GeSiC2 (P-4m2) (+2.4% biaxial strain in the (001) plane) was studied in TM, where its volume equals 11.3 Å³ per atom.

Within PET-OMat-S (machine-learned potential), α-SnS (Pnma) (+2.4% biaxial strain in the (010) plane) is found to have a volume of 26.5 Å³ per atom. When unstrained SnS (Pnma) is measured, the volume is 24.31 Å³/atom (diffraction).

Within DFT-HSE06, Mg$_2$Hg$_4$Se$_3$S$_3$ (P1) is found to have a volume of 26.5 Å³ per atom.

Within DFT-r2SCAN, Ti$_2$MoNbC$_4$ (P4mm) is found to have a volume of 10.5 Å³ per atom.

Hf$_2$CoPtGe$_2$ (P3m1) was studied in DFT-r2SCAN, where its volume equals 16.5 Å³ per atom.

Within TPSS, Ba$_2$NbSnO$_6$ (Fm$\bar{3}$m) is found to have a volume of 15.1 Å³ per atom.

Within r2SCAN+D3(BJ)-ATM, ordered GaSb$_{0.125}$P$_{0.875}$ (F$\bar{4}$3m) is found to have a volume of 21.0 Å³ per atom.

Within DFT-HSE06, CoSb2-type IrN$_2$ (uniaxially strained by +1.2% along [010]) is found to have a volume of 9.1 Å³ per atom.